DFT results

formula & symmetry & system & method & result & experiment \\
\hline
Co5Ag6Ni & No. 156 & - & PBE & density ρ 9.550 g/cm³; average nearest-neighbor distance ⟨d_NN⟩ 2.618 angstrom; lattice parameter along the a axis 2.735 angstrom; c 26.86 angstrom; average distance from the Ni site to its 12 nearest neighbors 2.728 angstrom & - \\
RbLaAsCl & No. 160 & - & PBEsol & density ρ 4.239 g/cm³; average nearest-neighbor distance ⟨d_NN⟩ 3.085 angstrom; lattice parameter along the a axis 4.432 angstrom; c 23.12 angstrom; average distance from the Rb site to its 6 nearest neighbors 3.420 angstrom & - \\
BN (boron nitride) & No. 216 & - & PBEsol & density ρ 3.512 g/cm³; average nearest-neighbor distance ⟨d_NN⟩ 1.562 angstrom; lattice parameter along the a axis 3.607 angstrom; average distance from the B site to its 4 nearest neighbors 1.562 angstrom & density = 3.487 g/cm³ (c-BN, 298 K), a = 3.615 Å (cubic (fcc)) \\
NbO & Pm-3m & +2% biaxial strain in the (001) plane & PBEsol & density ρ 7.134 g/cm³; average nearest-neighbor distance ⟨d_NN⟩ 2.099 angstrom; minimum distance from Nb to its nearest neighbors 2.080 angstrom; maximum first-shell Nb–neighbour separation r_max 2.138 angstrom; strain along the (001) plane normal -0.721 % & unstrained NbO (Pm-3m): density = 7.3 g/cm³ (X-ray) \\
RhCu & No. 51 & - & PBE & density ρ 10.40 g/cm³; average nearest-neighbor distance ⟨d_NN⟩ 2.602 angstrom & - \\
NaZnP & P4/nmm & - & PBEsol & density ρ 3.605 g/cm³; average nearest-neighbor distance ⟨d_NN⟩ 2.637 angstrom; lattice parameter along the a axis 4.006 angstrom; c 6.852 angstrom; average distance from the P site to its 4 nearest neighbors 2.474 angstrom & a = 4.066 Å \\
FePtSb & No. 189 & - & PBE & density ρ 12.06 g/cm³; average nearest-neighbor distance ⟨d_NN⟩ 2.682 angstrom; lattice parameter along the a axis 7.656 angstrom; c 3.032 angstrom; mean first-shell distance ⟨R⟩ for the Sb site 2.728 angstrom & - \\
cubic perovskite rubidium zinc fluoride & - & - & PBEsol & density ρ 4.987 g/cm³; average nearest-neighbor distance ⟨d_NN⟩ 2.223 angstrom; lattice parameter along the a axis 4.106 angstrom; average distance from the Zn site to its 6 nearest neighbors 2.053 angstrom & a = 4.11 Å (cubic perovskite, low-temperature phase) \\
LuScO3 & P3m1 & - & PBE & density ρ 7.404 g/cm³; average nearest-neighbor distance ⟨d_NN⟩ 2.159 angstrom; lattice parameter along the a axis 3.484 angstrom; c 5.715 angstrom; average distance from the Lu site to its 7 nearest neighbors 2.295 angstrom & - \\
Mg2Ge2N3Cl3 & No. 146 & - & r2SCAN & density ρ 3.751 g/cm³; average nearest-neighbor distance ⟨d_NN⟩ 2.098 angstrom; lattice parameter along the a axis 5.506 angstrom; c 17.31 angstrom; mean first-shell distance ⟨R⟩ for the Mg site 2.315 angstrom & - \\
B2 MgSc & - & uniaxial strain ∥ [110]: +1% & r2SCAN & density ρ 2.457 g/cm³; average nearest-neighbor distance ⟨d_NN⟩ 3.115 angstrom; minimum distance from Sc to its nearest neighbors 3.115 angstrom; maximum first-shell Sc–neighbour separation r_max 3.128 angstrom; average lateral strain -0.248 % & - \\
In2GeO2 & C2/c & - & PBEsol & density ρ 5.888 g/cm³; average nearest-neighbor distance ⟨d_NN⟩ 2.110 angstrom; lattice parameter along the a axis 8.383 angstrom; b 9.995 angstrom; c 5.401 angstrom; angle β between the conventional lattice vectors a and c 123.6 degrees & - \\
gamma-TiCu & P4/nmm & - & PBEsol & density ρ 6.690 g/cm³; average nearest-neighbor distance ⟨d_NN⟩ 2.566 angstrom; lattice parameter along the a axis 3.077 angstrom; c 5.843 angstrom; shortest interatomic distance involving Cu 2.524 angstrom & a = 3.12, c = 5.92 Å (B11); TiCu (amorphous): density = 6.25 g/cm³ \\